DFT results

BaCuGa3 (space group I4mm, no. 107), biaxial ε_∥ = +0.8%, (001) plane
functional: r²SCAN
atomic volume: 21.5 Å3/atom

Ca6SbP5 (space group P31m, no. 157)
functional: r²SCAN
atomic volume: 25.7 Å3/atom

MgCu2SnTe4 (space group I-42m, no. 121)
functional: HSE06
atomic volume: 30.2 Å3/atom

NaInGeS4 (space group I-4, no. 82)
functional: PBEsol
atomic volume: 26.2 Å3/atom

α-tellurium dioxide (space group P4_12_12, no. 92), +1% [001] uniaxial strain
functional: PBEsol
atomic volume: 14.5 Å3/atom
experiment: unstrained TeO2 (P41212): volume = 14.66 Å³/atom (diffraction)

Mn2Fe2Pd3 (space group Imm2, no. 44)
functional: PBEsol
remark: doubtful
atomic volume: 12.7 Å3/atom

LaW2SiGeC (space group P4mm, no. 99)
functional: HSE06
atomic volume: 16.5 Å3/atom

face-centered cubic argon
functional: LDA
atomic volume: 29.8 Å3/atom

Cd2HgZn2Te5 (space group I-4m2, no. 119)
functional: r²SCAN
atomic volume: 32.5 Å3/atom

MoCl3 (space group Pm-3m)
functional: MS-PBEl
atomic volume: 27.6 Å3/atom
experiment: MoCl3 (C2/c): volume = 22.32 Å³/atom (diffraction)

Mg3Hg4Se7 (space group R3m, no. 160), R3m ordered phase, 14% dissimilar pairs
functional: r2SCAN+D3(BJ)
atomic volume: 27.7 Å3/atom

1T-NbS2 (space group P-3m1)
functional: rVV10
atomic volume: 19.9 Å3/atom

MgHgZn2Te4 (space group Ama2)
functional: PBEsol
atomic volume: 30.9 Å3/atom

WPd7 (space group I4/mmm, no. 139), under 4.5 GPa
functional: EAM (force field)
atomic volume: 14.9 Å3/atom

MgCuSn2Sb4 (space group I-4, no. 82)
functional: PBEsol
atomic volume: 31.5 Å3/atom

MnFeZrGe2 (space group I-4m2), +1% biaxial strain in the (110) plane
functional: PBEsol
atomic volume: 15.0 Å3/atom

HfZr2S3Se3 (space group R3), -1.5% uniaxial strain along [11-20]
functional: r2SCAN+D3(BJ)
atomic volume: 23.7 Å3/atom

La4SnPbO10 (space group P2/m, no. 10), +4.5% [010] uniaxial strain
functional: PBEsol
atomic volume: 13.8 Å3/atom

LiNbO3-type zinc metatitanate (space group R3c, no. 161)
functional: PBEsol
atomic volume: 10.2 Å3/atom

A15 V3Co
functional: r²SCAN
atomic volume: 12.3 Å3/atom

B8P6SbAs (space group Amm2, no. 38)
functional: HSE06
atomic volume: 12.5 Å3/atom

CaYCo2Al (space group Imm2, no. 44)
functional: PBEsol
atomic volume: 18.1 Å3/atom

Na4Tl4As3P (space group P1)
functional: r²SCAN
atomic volume: 27.9 Å3/atom

Sr4CaZn (space group P4/mmm, no. 123)
functional: r2SCAN+SOC
atomic volume: 44.5 Å3/atom